crystal, symmetry, case, functional, remark, V/N [Å³ per atom], observed
rhombohedral NbTi₃HfN₅, #160, +0.5% biaxial strain in the (0001) plane, DFT-PBE, -, 10.3, -
cubic Co, #225, -, PET-OMat-S (machine-learned potential), -, 10.9, "volume 11.13 Å³/atom (291 K, diffraction)"
TiPtPd2Si4, Pm, -, DFT-r2SCAN, doubtful: it relaxed to a cell whose proportions differ from the given one's by over 8%, 15.3, -
hexagonal InAg₂, #194, -, SevenNet-l3i5 (machine-learned potential), -, 19.9, -